{"compound": "ordered Ba₀.₅Sr₀.₅Hf₀.₅Ti₀.₅O₃", "space_group": "Pmmm", "system": "under uniaxial strain of +1.5% in the [001] direction, other dimensions fixed", "method": "PBE", "remark": "doubtful: the result may have an error that comes from the set-up or the analysis", "effective mass of electrons [m_0]": 0.69}
{"compound": "MgZnSi2N4", "space_group": "P21", "system": "-0.8% uniaxial strain along [100]", "method": "PBEsol", "effective mass of electrons [m_0]": 0.36}
{"compound": "Sc2GaAlO6", "space_group": "Cm", "method": "PBE", "effective mass of electrons [m_0]": 0.46}
{"compound": "ordered Ga₀.₅Al₀.₅P₀.₅As₀.₅", "space_group": "P3m1", "system": "ε_biax = -0.5% in the (0001) plane", "method": "PBEsol", "effective mass of electrons [m_0]": 0.31}
{"compound": "SnGe₂O₆", "space_group": "C222", "method": "LDA", "effective mass of electrons [m_0]": 0.39}
{"compound": "SrTiO₃", "space_group": "Amm2", "system": "keeping the BaTiO₃ lattice", "method": "SCAN", "effective mass of electrons [m_0]": 0.80, "experiment": "SrTiO3 (Pm-3m): electron mass = 1.5 mₑ (a cyclotron mass, at a low temperature, by quantum oscillations, on electron-doped single crystals)"}
{"compound": "AlAsO₄", "space_group": "I4̄", "system": "ε_biax = -1.6% in the (001) plane", "method": "PBE", "effective mass of electrons [m_0]": 0.63}
{"compound": "InAlO3", "space_group": "R3c", "method": "PBE", "effective mass of electrons [m_0]": 0.27}
{"compound": "In₂Al₄PAs₅", "space_group": "Cm", "system": "keeping the Ga₂Al₄PAs₅ lattice", "method": "PBEsol", "effective mass of electrons [m_0]": 0.30}
{"compound": "SnCdO₂", "space_group": "P2₁/m", "method": "LDA", "effective mass of electrons [m_0]": 0.41}
{"compound": "RbZn₂BO₃Br₂", "space_group": "R32", "method": "PBE", "effective mass of electrons [m_0]": 0.44}
{"compound": "Al₄Ga₃BN₈", "space_group": "Pm", "method": "PBE", "effective mass of electrons [m_0]": 0.29}